Simulation summary

fergusonite YNbO4, uniaxial strain ε = +0.75% along [001]
functional: vdW-DF
remark: doubtful: this method may have relaxed the cell to another structure than the given one
mean atomic volume: 13.1 A^3/atom
observed: unstrained YNbO4 (C2/c): volume = 12.36 Å³/atom (diffraction)

antiperovskite Ca3NBi (Pm-3m)
functional: SevenNet-0 (machine-learned potential)
mean atomic volume: 23.8 A^3/atom
observed: volume = 23.36 Å³/atom (diffraction)

In4PAs2Sb (P3m1)
functional: GGA-PBEsol
mean atomic volume: 29.0 A^3/atom

simple cubic Sb
functional: SevenNet-0 (machine-learned potential)
mean atomic volume: 30.0 A^3/atom
observed: volume = 31.55 Å³/atom (diffraction)

Sn4Si3C (Pm)
functional: GGA-PBE
mean atomic volume: 22.5 A^3/atom

W2MoO9 (P4/mmm)
functional: LDA
mean atomic volume: 13.5 A^3/atom

NbTiS4 (P-6m2)
functional: r2SCAN+D3(BJ)
mean atomic volume: 19.4 A^3/atom

TiSnS4 (P2/m)
functional: PBE+D3(BJ)
mean atomic volume: 20.5 A^3/atom

cubic BAs (F-43m)
functional: CHGNet 0.3.0 (machine-learned potential)
mean atomic volume: 14.2 A^3/atom
observed: volume = 13.63 Å³/atom (diffraction)

beta-GaSe (P6_3/mmc)
functional: vdW-DF-C09
mean atomic volume: 24.4 A^3/atom
observed: volume = 24.13 Å³/atom (diffraction)

InB5N3P3 (Amm2)
functional: PBE+D3(BJ)
mean atomic volume: 13.2 A^3/atom

CoAg (P6_3/mmc)
functional: GGA-PBEsol
mean atomic volume: 13.8 A^3/atom